First-principles data

According to MS1, VAg3 (Pm-3m) has a net magnetic moment μ of 0.82 μB per atom.
At the DFT-r2SCAN level, rock salt AgCl (Fm-3m) (-0.8% uniaxial strain along [111]) shows a theoretical E_gap of 1.47 eV. Experiment gives unstrained AgCl (Fm-3m) a band gap of 3.25 eV (4.2 K, optical absorption).
According to M06-SX, BiSb3P4S4 (P1) has a theoretical direct band gap of 2.022 eV.
According to DFT-r2SCAN, LaAuSe2 (Pnnm) (on the lattice of LaAuS2) has a theoretical E_gap of 1.56 eV.
According to SCAN+rVV10, CaBiN (Pmmn) has a density of electronic states g(E) within roughly 0.2 eV on either side of the Fermi level of 0.142 states/eV per atom.
At the DFT-PBEsol level, 2H-AgGaO2 shows a theoretical E_gap of 0.70 eV. Experiment gives AgGaO2 (α, delafossite, R-3m) a band gap of 2.38 eV.
According to DFT-r2SCAN, SrNiZnAl2 (I4mm) (on the lattice of SrPtZnAl2) (remark: without LO-TO splitting) has a highest Γ-point phonon frequency of 269 cm^-1.
According to MACE-MPA-0 (machine-learned potential), AgRu2 (P63/mmc) has a volume of 15.0 Å³/atom.
At the PET-MAD-S 1.6 (machine-learned potential) level, V7Cr (I4/mmm) (+1.5% biaxial strain in the (001) plane) shows a minimum optical phonon frequency ω_min at the Γ point (imaginary modes negative) of 150.4 cm^-1.
According to DFT-PBEsol, Ni3In (Pm-3m) has a minimum optical phonon frequency ω_min at the Γ point (imaginary modes negative) of 133.7 cm^-1.
At the HSEsol level, Sc2ZnCdSn2 (Amm2) shows a theoretical E_gap of 0.00 eV.
According to MACE-MPA-0 (machine-learned potential), In2GaAl2P5 (I-4m2) (+1.5% shear strain between [110] and [001]) has an elastic strain energy of 0.811 meV per atom and a shear stress σs of 0.753 GPa.
At the DD-r2SCANH level, Rb2NaTa3O9 (P-3m1) shows a theoretical direct band gap of 4.352 eV.
According to DFT-PBEsol, Al2CO (I-42d) has a static refractive index n(0) averaged over directions of 2.392 and a double refraction (ne − no) of -0.042. When Al2CO (hexagonal, P63mc) is measured, the refractive index is 2.16 (at 589 nm, along c).
At the DFT-PBEsol level, Ti2TaGeSi5 (C2) shows a volume of 14.2 Å³/atom.
At the DFT-r2SCAN level, KNa2Au3SbP (R3m) (-0.8% biaxial strain in the (0001) plane) shows a minimum optical phonon frequency ω_min at the Γ point (imaginary modes negative) of 33.68 cm^-1.
According to DFT-PBEsol, TlIn3H4Te4 (P1) has a theoretical E_gap of 0.83 eV.
At the SOGGA level, Mg3Hf2TiZr3Pd3 (Cmm2) shows an enthalpy of formation of -0.37 eV atom⁻¹.
According to HSEsol+SOC, Zr3W (Immm) (on the lattice of Ta3W) has a density of electronic states g(E) within roughly 0.2 eV on either side of the Fermi level of 0.907 states/eV per atom and an average band velocity magnitude at EF of 4.627 10⁵ m/s.
At the DFT-PBEsol level, ZrZnSb2 (Amm2) shows an enthalpy of formation of -0.41 eV atom⁻¹.
At the HSEsol level, ZrMg2Ga (I4/mmm) (on the lattice of ZrIn2Ga) (remark: without LO-TO splitting) shows a highest Γ-point phonon frequency of 296 cm^-1.
At the MACE-MPA-0 (machine-learned potential) level, Ga3AlN3P (P3m1) shows a minimum optical phonon frequency ω_min at the Γ point (imaginary modes negative) of 78.69 cm^-1.
At the PET-MAD-S 1.6 (machine-learned potential) level, CTiV (P3m1) (3 + 3 superlattice) shows an enthalpy of formation of -0.67 eV atom⁻¹.
At the DFT-HSE06 level, Ag2ZnSiO4 (Pc) (+1% uniaxial strain along [001]) shows a theoretical direct band gap of 2.312 eV, an elastic strain energy of 0.309 meV per atom and a uniaxial stress (tension positive) of 0.750 GPa.
According to HSE06+D3(BJ), AgSb2F12 (P-1) has a density of electronic states g(E) within roughly 0.4 eV on either side of the Fermi level of 0.163 states/eV per atom.
At the PET-MAD-S 1.6 (machine-learned potential) level, Mg2Sn2P3As (C2) (+2.25% biaxial strain in the (001) plane) shows a volume of 26.4 Å³/atom.
According to DFT-PBEsol, CdV2O6 (Amm2) has a minimum optical phonon frequency ω_min at the Γ point (imaginary modes negative) of 43.81 cm^-1, a mean electronic dielectric constant ε∞ of 3.771 and a static refractive index n(0) averaged over directions of 1.942.
At the PET-OMat-S (machine-learned potential) level, Ba2Zn2O2SeTe (P3m1) shows a minimum optical phonon frequency ω_min at the Γ point (imaginary modes negative) of 36.90 cm^-1, an average lattice thermal conductivity at 300 K of 2.002 W m⁻¹ K⁻¹, a lattice thermal conductivity perpendicular to the c axis at 300 K of 2.457 W m⁻¹ K⁻¹, a lattice contribution to the c-axis thermal conductivity at 300 K of 1.093 W m⁻¹ K⁻¹ and a Tr(κL)/3 at 300 K with zero isotopic mass variance of 2.019 W m⁻¹ K⁻¹.
At the sX-LDA level, PbSb2Te4 (R-3m) shows a theoretical direct band gap of 0.467 eV.
According to DFT-PBEsol, V2ZnN (R-3m) has an elastic constant C13 of 118.3 GPa, an elastic constant C33 of 298.4 GPa, an elastic constant C44 of 100.4 GPa, a Drude plasma energy ħω_p averaged over directions of 4.100 eV, a basal-plane Drude plasma energy ħω_p of 3.837 eV and a Drude plasma energy ħω_p along the c axis of 4.581 eV.
At the DFT-PBEsol level, ScAuAg (I4mm) (+1% uniaxial strain along [110]) shows a volume of 18.0 Å³/atom.
According to rMS-RPBEl, Ta2Nb4C3N3 (P3m1) has a density of electronic states g(E) within roughly 0.4 eV on either side of the Fermi level of 0.381 states/eV per atom.